First-principles data

Crystal, Symmetry, Functional, Remark, Result, measured
L12 Pd₃Fe, "Pm-3m, #221", DFT-r2SCAN, -, maximum on-site magnetic moment 3.57 μB; μ_0M_s 0.902 T; magnitude of the spin polarisation of the Fermi-level density of states 48 %; energy by which FM order is favored over the best competing order 87 meV per magnetic atom, "ordered moment 3.1 μB (Cu3Au type, for Fe, atomically ordered, neutron diffraction), saturation moment per atom 1.06 μB (Cu3Au type, 300 K)"
Fe₅SiB₂, "I4/mcm, #140", DFT-r2SCAN, -, maximum on-site magnetic moment 2.57 μB; μ_0M_s 1.66 T; magnitude of the spin polarisation of the Fermi-level density of states 38 %; energy by which FM order is favored over the best competing order 32 meV per magnetic atom, "saturation moment per atom 1.169 μB (tetragonal Cr5B3-type, powder, 10 K, M(H) magnetisation)"
MnCo, Pm-3m, DFT-r2SCAN, -, maximum on-site magnetic moment 3.02 μB; magnitude of the spin polarisation of the Fermi-level density of states 85 %; energy by which FM order is favored over the best competing order 48 meV per magnetic atom, -
Mn₃N, "P6₃22, #182", r²SCAN+rVV10, -, maximum on-site magnetic moment 3.05 μB; μ_0M_s 0.00 T; magnitude of the spin polarisation of the Fermi-level density of states 0.00 %; energy by which FM order is favored over the best competing order -96 meV per magnetic atom, -
Ni₄Cr, "I4/m, #87", DFT-r2SCAN, -, maximum on-site magnetic moment 2.36 μB; μ_0M_s 0.00 T; magnitude of the spin polarisation of the Fermi-level density of states 0.00 %; energy by which FM order is favored over the best competing order -108 meV per magnetic atom, -
MoCu₃Te₄, "P-43m, #215", r²SCAN+rVV10, -, maximum on-site magnetic moment 0.77 μB; μ_0M_s 0.06 T; magnitude of the spin polarisation of the Fermi-level density of states 100 %; energy by which FM order is favored over the best competing order 26 meV per magnetic atom, -
VInO₂, "C2/m, #12", r²SCAN+U, the magnetic order is undecided, maximum on-site magnetic moment 1.51 μB; μ_0M_s 0.00 T; magnitude of the spin polarisation of the Fermi-level density of states 0.00 %, -
Ga₃Fe₂, "P-3m1, #164", DFT-r2SCAN, the magnetic order is undecided, maximum on-site magnetic moment 2.44 μB; μ_0M_s 0.00 T; magnitude of the spin polarisation of the Fermi-level density of states 0.00 %; energy by which FM order is favored over the best competing order -2.4 meV per magnetic atom, -
serrabrancaite (MnPO₄·H₂O), -, r²SCAN+U, -, maximum on-site magnetic moment 3.34 μB; μ_0M_s 0.00 T; energy by which FM order is favored over the best competing order -7 meV per magnetic atom, -
SnMn₃Ge₂, "P6/mmm, #191", DFT-r2SCAN, -, maximum on-site magnetic moment 3.24 μB; μ_0M_s 0.00 T; magnitude of the spin polarisation of the Fermi-level density of states 0.00 %; energy by which FM order is favored over the best competing order -17 meV per magnetic atom, -
BeSc₂Si, "P2₁/m, #11", DFT-r2SCAN, -, maximum on-site magnetic moment 0.14 μB; μ_0M_s 0.09 T; magnitude of the spin polarisation of the Fermi-level density of states 20 %; energy by which FM order is favored over the best competing order 8 meV per magnetic atom, -
antiperovskite PdCo₃N, -, DFT-r2SCAN, -, maximum on-site magnetic moment 1.74 μB; μ_0M_s 1.21 T; magnitude of the spin polarisation of the Fermi-level density of states 82 %; energy by which FM order is favored over the best competing order 91 meV per magnetic atom, "PdCo3N (Pm-3m): ordered moment 1.2 μB (film, for Co, magnetometry)"
MoCaO₃, "Pnma, #62", r²SCAN+U, -, maximum on-site magnetic moment 1.02 μB; μ_0M_s 0.00 T; energy by which FM order is favored over the best competing order -62.4 meV per magnetic atom, -
CrS2, P-3m1, r²SCAN+rVV10, -, maximum on-site magnetic moment 2.43 μB; μ_0M_s 0.48 T; magnitude of the spin polarisation of the Fermi-level density of states 70 %; energy by which FM order is favored over the best competing order 45 meV per magnetic atom, -
C1b NiMnSb, -, DFT-r2SCAN, -, maximum on-site magnetic moment 3.89 μB; μ_0M_s 0.93 T; magnitude of the spin polarisation of the Fermi-level density of states 55 %; energy by which FM order is favored over the best competing order 161.4 meV per magnetic atom, "ordered moment 3.85 μB (half-Heusler, for Mn, spin moment only, XMCD sum rules), saturation magnetisation 0.84 T (cubic, 298 K)"
Ti₂Zr, "P6/mmm, #191", DFT-r2SCAN, -, maximum on-site magnetic moment 0.77 μB; μ_0M_s 0.00 T; magnitude of the spin polarisation of the Fermi-level density of states 0.00 %; energy by which FM order is favored over the best competing order -16 meV per magnetic atom, -
Ca6FeSb2, P-62m, DFT-r2SCAN, the magnetic order is undecided, maximum on-site magnetic moment 3.35 μB; μ_0M_s 0.13 T; magnitude of the spin polarisation of the Fermi-level density of states 30 %, -
TlTi₃, "I4/mmm, #139", DFT-r2SCAN, -, maximum on-site magnetic moment 0.81 μB; μ_0M_s 0.00 T; magnitude of the spin polarisation of the Fermi-level density of states 0.00 %, -
DyFe5Al7, Imm2, DFT-r2SCAN, 4f moments left out, maximum on-site magnetic moment 2.69 μB; μ_0M_s 0.65 T; magnitude of the spin polarisation of the Fermi-level density of states 26 %; energy by which FM order is favored over the best competing order 14 meV per magnetic atom, "DyFe5Al7 (alloy, I4/mmm): saturation moment per atom 0.1615 μB (2 K, magnetization along the easy [100] axis)"
Mg6Fe23, Fm-3m, DFT-r2SCAN, -, maximum on-site magnetic moment 2.88 μB; μ_0M_s 1.70 T; magnitude of the spin polarisation of the Fermi-level density of states 32 %; energy by which FM order is favored over the best competing order 41 meV per magnetic atom, -
Co₂Y₁₃, "C2/m, #12", DFT-r2SCAN, -, maximum on-site magnetic moment 1.33 μB; μ_0M_s 0.00 T; magnitude of the spin polarisation of the Fermi-level density of states 0.00 %; energy by which FM order is favored over the best competing order -58 meV per magnetic atom, -
MnMgO₃ ilmenite, -, r²SCAN+U, -, maximum on-site magnetic moment 2.64 μB; μ_0M_s 0.72 T; energy by which FM order is favored over the best competing order 2 meV per magnetic atom, "ordered moment 2.527 μB (for Mn, 3 K, powder neutron diffraction)"
Sc₇Ge₂Te₂, "Imm2, #44", DFT-r2SCAN, -, maximum on-site magnetic moment 0.41 μB; μ_0M_s 0.00 T; magnitude of the spin polarisation of the Fermi-level density of states 0.00 %; energy by which FM order is favored over the best competing order -10 meV per magnetic atom, -
FeVO4, I41md, r²SCAN+U, -, maximum on-site magnetic moment 3.93 μB; μ_0M_s 0.00 T; energy by which FM order is favored over the best competing order -71 meV per magnetic atom, "FeVO4 (P-1): ordered moment 4.51 μB (for Fe, the largest of three sites, along the ellipse's major axis, at 2 K, by neutron diffraction)"